First-principles data

B1 barium oxide
functional: PET-OMAD-S (machine-learned potential)
B0: 73 GPa
experiment: bulk modulus = 75.4 GPa

AlGaSe3 (space group R3c, #161)
functional: DFT (r2SCAN)
B0: 80 GPa

Al7MgBa2 (space group P-4m2, #115)
functional: DFT (PBEsol)
B0: 52 GPa

In2HgCu2Se3S2 (space group Cm, #8)
functional: PET-OMAD-S (machine-learned potential)
B0: 61 GPa

ordered ZnSe0.5S0.25Te0.25 (space group Cm, #8)
functional: PET-MAD-S 1.6 (machine-learned potential)
B0: 59 GPa

SnCo3Ge2 (space group P6/mmm)
functional: DFT (PBEsol)
B0: 171 GPa

TaRuPt4 (space group F-43m)
functional: DFT (r2SCAN)
B0: 255 GPa

Pb2MgSn2S5 (space group R-3m)
functional: DFT (PBEsol)
B0: 63 GPa

Ti5W (space group C2/m, #12)
functional: PET-OMat-S (machine-learned potential)
B0: 116 GPa

ordered HgS0.2Se0.8 (space group I-4m2, #119)
functional: PET-MAD-S 1.6 (machine-learned potential)
B0: 47 GPa

BiBa2Rb2Sb (space group P-4m2, #115)
functional: PET-MAD-S 1.6 (machine-learned potential)
B0: 17 GPa

Ca3ZnO4 (space group Pm-3m)
functional: rigid-ion Morse (force field)
B0: 125 GPa